crystal  space group  case  functional  remark  result  observed
triclinic C<sub>24</sub>H<sub>12</sub>B<sub>2</sub>N<sub>4</sub>S<sub>4</sub>  P-1, triclinic  under an applied pressure of 1 GPa  HSE06+D3(BJ)  -  volume 11 Å³/atom  C24H12B2N4S4 (P-1) at ambient pressure: volume = 12.65 Å³/atom (173 K, diffraction)
trigonal Zn<sub>2</sub>Hg<sub>4</sub>SSe<sub>5</sub>  P3m1, trigonal  -  r2SCAN  -  formation energy -0.4 eV/atom  -
MgWN2  P63/mmc  -  MS2  doubtful  mean electron effective mass 0.65 m_e  -
tetragonal Ba<sub>2</sub>Ag<sub>4</sub>Sn<sub>3</sub>P  P-4m2, tetragonal  -  PBEsol  -  formation energy -0.4 eV/atom  -
monoclinic Hf<sub>2</sub>Sn<sub>3</sub>Se<sub>10</sub>  C2/m, monoclinic  -  vdW-DF2  doubtful: it includes the strain energy of another functional's geometry  formation energy -0.6 eV/atom  -
rhombohedral zinc metasilicate  R32, rhombohedral  -  r2SCAN  -  mean electron effective mass 0.34 m_e  -
tetragonal UCuAs<sub>2</sub>  P4/nmm, tetragonal  ε<sub>biax</sub> = +1.5% in the (001) plane  LDA  -  net magnetic moment 0.5 μB/atom  unstrained UCuAs2 (P4/nmm): saturation moment per atom = 0.3175 μB (single crystal, magnetisation)
monoclinic BaSrAg<sub>2</sub>Au<sub>2</sub>Sn<sub>2</sub>Se<sub>8</sub>  P2, monoclinic  ε<sub>biax</sub> = -2% in the (001) plane  PET-MAD-S 1.6 (machine-learned potential)  -  volume 28 Å³/atom  -
RbTl2TaSe4  I-42m  -  PET-OMat-S (machine-learned potential)  -  lowest optical phonon at the zone centre (negative if imaginary) 25.95 cm⁻¹  -
Ge2Mg3ZnO6  P4mm  -  HSE06  -  theoretical band gap 1.7 eV  -
PbBi2HfO6  R3  on the lattice of CaBi2HfO6  r2SCAN  -  theoretical band gap 2.5 eV  -
B2BaBe2F2O6Zn  P-3  pressurized to 8 GPa  PBEsol  -  mean electron effective mass 0.66 m_e  -
tetragonal Mg<sub>2</sub>CuInS<sub>4</sub>  I-42m, tetragonal  -  LDA  doubtful: it includes the strain energy of another functional's geometry  formation energy -1.0 eV/atom  -
trigonal InSbS<sub>3</sub>  P3m1, trigonal  -  AFQMC  -  cohesive energy 3.380 eV/atom  -
Ba3V2O8  R-3m  -  PET-OMat-S (machine-learned potential)  -  volume 17 Å³/atom  volume = 15.70 Å³/atom (diffraction)
tetragonal Ir<sub>3</sub>Si  I4/mcm, tetragonal  ε<sub>biax</sub> = -3% in the (110) plane  r2SCAN  -  lattice constant a 5.253 Å; lattice constant c 7.754 Å; density 18.81 g/cm³; mean distance to the nearest neighbour 2.440 Å; shortest distance from Ir to its first shell of neighbours 2.375 Å; longest distance from Ir to its first shell of neighbours 3.102 Å  unstrained Ir3Si (SeTl type, I4/mcm): a = 5.222, c = 7.934 Å, density = 18.52 g/cm³
B27-titanium monoboride  -  +1.5% uniaxial deformation along [100]  r2SCAN  -  longest distance from B to its first shell of neighbours 1.810 Å; mean transverse strain -0.268 %  -
enstatite (magnesium metasilicate)  -  shear strain of +4.5% between the [010] and [001] directions  PBEsol  without LO-TO splitting  highest zone-center phonon frequency 1123 cm-1  unstrained MgSiO3 (Pbca): highest zone-centre phonon = 1152 cm⁻¹ (60 K, polarised infrared reflectance)
Zr3STe5  P3m1  -  HSE06+D3(BJ)  doubtful: it includes the strain energy of another functional's geometry  formation energy -1.2 eV/atom  -
hexagonal La<sub>6</sub>InGa  P-6m2, hexagonal  under an applied pressure of 3 GPa  PBEsol  -  density of states within about 0.2 eV of the Fermi level 1.163 states/eV per atom  -
monoclinic Cd<sub>4</sub>HgO<sub>5</sub>  C2/m, monoclinic  ε<sub>biax</sub> = +3.6% in the (001) plane  OFR2  doubtful: the average over energy may be far from the value at the Fermi level itself, and can even change the other way  density of states within about 0.2 eV of the Fermi level 0.204 states/eV per atom  -
monoclinic Sr<sub>2</sub>CaRhS<sub>6</sub>  P2<sub>1</sub>/c, monoclinic  -  optB88-vdW  -  formation energy -1.5 eV/atom  -
hexagonal ZrScGa<sub>4</sub>  P6/mmm, hexagonal  -  LAK  -  density of states within about 0.2 eV of the Fermi level 0.256 states/eV per atom  -
triclinic PN<sub>2</sub>Cl<sub>5</sub>  P1, triclinic  -  vdW-DF3-opt1  -  theoretical smallest direct gap 2.903 eV  -
Zr4InBi  Cmmm  +1% biaxial strain in the (100) plane  MVS  -  density of states within about 0.2 eV of the Fermi level 0.571 states/eV per atom  -
cubic Ba<sub>2</sub>HfMoO<sub>6</sub>  Fm-3m, cubic  -  rMS-RPBEl  -  volume 14 Å³/atom  -
rhombohedral Nb<sub>4</sub>W<sub>2</sub>CoCu  R-3m, rhombohedral  -  PBEsol+DMFT  -  largest lasting moment of a d shell in the paramagnet 0.750 μB; largest instantaneous moment of a d shell 1.740 μB; mass enhancement of the quasiparticles 1.616  -
tetragonal Li<sub>3</sub>BiSe<sub>4</sub>  I-42m, tetragonal  -  r2SCAN  -  hole mass (harmonic mean over directions) 0.507 m_e  -
hexagonal TiPd<sub>3</sub>SiGe  P-6m2, hexagonal  -  PBEsol  -  volume 15 Å³/atom  -
monoclinic W<sub>2</sub>Au  C2/m, monoclinic  -  r2SCAN  -  elastic Debye temperature 265.1 K  -
orthorhombic Sb<sub>2</sub>SeO<sub>6</sub>  Ccce, orthorhombic  -  r2SCAN  -  onset of strong absorption (10 per μm) 3.221 eV; reflectance at 589 nm 19.86 %; refractive index at 589 nm 2.608; extinction coefficient at 589 nm 0.002; refractive index at 193 nm 2.157; extinction coefficient at 193 nm 1.754  -
orthorhombic La<sub>2</sub>NiAgGe<sub>4</sub>  Amm2, orthorhombic  -  SevenNet-0 (machine-learned potential)  -  shear modulus (Hill average) 21.94 GPa; Young's modulus (Hill average) 60.78 GPa; Poisson's ratio (Hill average) 0.385; longitudinal speed of sound in a polycrystal 4.033 km/s; transverse speed of sound in a polycrystal 1.743 km/s; elastic Debye temperature 212.1 K  -